Simulation summary

ScTaVZr (Pmm2); PBE; volume 19 Å³/atom
Mg4O7Zn3 (R-3m); PBE; volume 10 Å³/atom
B2O3 (R-3c), +3% biaxial strain in the (0001) plane; rev-vdW-DF2; volume 11 Å³/atom [measured: unstrained B2O3 (P3121): volume = 9.05 Å³/atom (diffraction)]
ordered Sc0.25In0.25Al0.5N (P2/m); PBE; volume 10 Å³/atom
InGaCuO4 (R3m); PBE; volume 12 Å³/atom
CN4Zr5 (C2/m); PBEsol; volume 12 Å³/atom
Al4SbAs3 (P-43m); PET-MAD-S 1.6 (machine-learned potential); volume 25 Å³/atom
ordered Ga0.5Al0.5P (P3m1); LDA; volume 20 Å³/atom